hexagonal ordered Sn$_2$CTe$_{0.5}$Se$_{0.5}$ (P$\bar{6}$m2, no. 187), at 6 GPa | r²SCAN+SOC | volume 19 Å³/atom
triclinic C$_{16}$H$_4$Cl$_4$N$_4$ (P$\bar{1}$, no. 2), +0.5% biaxial strain in the (001) plane | r²SCAN+D3(BJ) | volume 13 Å³/atom [expt.: unstrained C16H4Cl4N4 (P-1): volume 12.89 Å³/atom (296 K, diffraction)]
rhombohedral CaBi$_2$TiO$_6$ (R3, no. 146) | DFT-r2SCAN | volume 14 Å³/atom
tetragonal MgSbAlTe$_4$ (I$\bar{4}$, no. 82) | rVV10 | volume 36 Å³/atom
tetragonal HgInGa$_4$Se$_8$ (P$\bar{4}$2m, no. 111) | CHGNet 0.3.0 (machine-learned potential) | volume 27 Å³/atom
orthorhombic TiPdGeSi (Pmn2$_1$, no. 31) | DFT (LDA) | volume 15 Å³/atom
V3Cr4 (R-3), +1% uniaxial strain along [0001] | DFT-r2SCAN | volume 12 Å³/atom
Sc5Rh4Cu (P4/mmm) | SG4 | volume 16 Å³/atom
Ag3TlHfS4 (P-43m) | DFT-PBEsol | volume 26 Å³/atom
tetragonal Cu (I4/mmm, no. 139) | optB88-vdW | volume 12 Å³/atom [expt.: Cu (Fm-3m): volume 11.81 Å³/atom (diffraction)]
rhombohedral ordered Sn$_{0.75}$Ge$_{0.25}$Se (R3m, no. 160), +0.5% uniaxial strain along [0001] | PET-MAD-S 1.6 (machine-learned potential) | volume 28 Å³/atom
rhombohedral Y$_4$C$_3$ (R$\bar{3}$m, no. 166), at 4 GPa | DFT-PBEsol | volume 18 Å³/atom
hexagonal CeAuGe (P6$_3$mc, no. 186), -0.8% biaxial strain in the (11-20) plane | PET-OMat-S (machine-learned potential) | volume 23 Å³/atom [expt.: unstrained CeAuGe (P63mc): volume 22.79 Å³/atom (diffraction)]
ilmenite NiTiO$_3$ (R$\bar{3}$, no. 148), at 4 GPa | rigid-ion Morse (force field) | volume 10 Å³/atom [expt.: NiTiO3 (R-3) at ambient pressure: volume 10.08 Å³/atom (diffraction)]
monoclinic C$_4$H$_{10}$N$_{12}$O$_8$ (C2/c, no. 15) | r²SCAN+D3(BJ) | volume 10 Å³/atom [expt.: volume 10.27 Å³/atom (296 K, diffraction)]
trigonal In$_6$P$_3$AsSb$_2$ (P3m1, no. 156), -1% uniaxial strain along [0001] | OFR2 | volume 29 Å³/atom